Simulation summary

Q: What does PBE give for triclinic Ge1 O8 Si2 Sn1 in No. 1 ((001) biaxial strain, ε = +1%)?
A: The ΔE vs. the undeformed cell is -0.009 meV atom⁻¹ and the mean in-plane stress σ∥ (positive = tensile) is 0.303 GPa.

Task: estimate the r²SCAN result for cubic Br3 Pb1 Tl1 in No. 221.
Answer: me* 0.61 m_0

Q: What does HSE06@PBE give for orthorhombic Br3 In1 Tl2 in No. 65?
A: The calculated Eg^dir is 1.736 eV.

Task: estimate the LDA result for hexagonal Rb2 Te1 in No. 194.
Answer: unit-cell edge length a 5.906 Å, c-axis lattice parameter 7.572 Å, ρ 4.334 g cm⁻³, mean nearest-neighbour (NN) spacing 3.535 Å, shortest Te nearest-neighbour distance 3.410 Å and longest Te–neighbour distance in the first coordination sphere 3.900 Å
In experiments on Rb2 Te1 (phase not stated), the density is 3.62 g/cm³ (pycnometric).

Q: What does HSE06 give for an isolated sheet of Cl2 Mn1 (at the lattice parameters of MgCl2)?
A: The CBM depth below vacuum is 3.3 eV.

Task: estimate the MACE-MPA-0 (machine-learned potential) result for cubic Cr1 P1 in No. 225.
Answer: total energy with respect to the Pnma structure 376.9 meV atom⁻¹

Q: What does r²SCAN give for monoclinic Bi1 Ge2 Sb3 Te8 in No. 8?
A: The shortest Sb nearest-neighbour distance is 2.939 Å and the longest Sb–neighbour distance in the first coordination sphere is 3.323 Å.

Q: What does PET-OMAD-S+D3(BJ) (machine-learned potential) give for 2H delafossite CuGaO2 ((0001) biaxial strain, ε = +3%) (remark: without LO-TO splitting)?
A: The highest-frequency Γ mode without LO–TO splitting is 751 cm-1.
Experiment gives unstrained CuGaO2 (rhombohedral delafossite, R-3m) a highest zone-centre phonon of 729 cm⁻¹ (Raman spectroscopy).

Task: estimate the PBE result for LuN in Fm-3m (remark: doubtful).
Answer: mean nearest-neighbour (NN) spacing 2.376 Å

Q: What does MACE-MPA-0 (machine-learned potential) give for cubic Ba1 Cd3 S4 in No. 221?
A: The Hill shear modulus is 22.90 GPa, the VRH-averaged elastic modulus E is 60.16 GPa, the elastic constant C11 is 94.06 GPa, the elastic constant C12 is 33.75 GPa and the elastic constant C44 is 19.02 GPa.

Task: estimate the LDA result for tetragonal Bi2 Co2 Ti1 Zr1 in No. 115.
Answer: lowest Γ-point phonon frequency excluding acoustic modes (imaginary reported as negative) 70.79 cm-1

Task: estimate the PET-OMat-S (machine-learned potential) result for trigonal Ni1 Pt1 Te2 in No. 164.
Answer: Hill shear modulus 25.57 GPa, VRH-averaged elastic modulus E 70.84 GPa, elastic constant C11 141.9 GPa, elastic constant C12 89.09 GPa, elastic constant C13 75.01 GPa and elastic constant C33 164.8 GPa

Task: estimate the r²SCAN result for monoclinic Al1 As4 Ga1 In2 in No. 8 (remark: without LO-TO splitting).
Answer: highest-frequency Γ mode without LO–TO splitting 350 cm-1

Q: What does PBEsol give for trigonal Ge1 Pt6 Si2 in No. 157 (at a pressure of 2 GPa)?
A: The unit-cell edge length a is 6.593 Å, the c-axis lattice parameter is 3.492 Å, the ρ is 16.41 g cm⁻³, the mean nearest-neighbour (NN) spacing is 2.429 Å, the shortest Pt nearest-neighbour distance is 2.361 Å and the longest Pt–neighbour distance in the first coordination sphere is 2.870 Å.

Q: What does MACE-MPA-0 (machine-learned potential) give for tetragonal In1 Nb1 O4 in No. 115?
A: The formation enthalpy is -2.2 eV atom⁻¹.

Task: estimate the r²SCAN result for rhombohedral As2 Ga4 In1 Sb3 in No. 160 (remark: doubtful: it includes the strain energy of another functional's geometry).
Answer: formation enthalpy -0.3 eV atom⁻¹

Task: estimate the PBE result for trigonal Ge1 Sc4 Te7 in No. 164.
Answer: calculated Eg^dir 1.006 eV

Q: What does r²SCAN give for Sc3InN4 in Pm-3m (at 20 GPa) (remark: without LO-TO splitting)?
A: The highest-frequency Γ mode without LO–TO splitting is 611 cm-1.

Task: estimate the PBE result for w-AlN (+1.2% [11-20] uniaxial strain).
Answer: mean ε_trans -0.296 %

Q: What does LDA give for Ge2SbBiTe5 in P3m1?
A: The volume is 29 Å^3/atom.

Task: estimate the rev-vdW-DF2 result for trigonal B2 N3 Sc1 in No. 156.
Answer: calculated VBM–CBM gap 0.0 eV

Task: estimate the r²SCAN+rVV10 result for TaPbS2 in P63/mmc (remark: doubtful).
Answer: DOS within ~0.2 eV of EF 0.356 states/eV per atom

Q: What does PBEsol give for monoclinic Al2 Ga1 In1 N8 Sc4 in No. 10?
A: The volume is 10 Å^3/atom.

Q: What does PBE+U give for tetragonal Ag1 Co1 F6 Rh1 in No. 102?
A: The formation enthalpy is -1.9 eV atom⁻¹.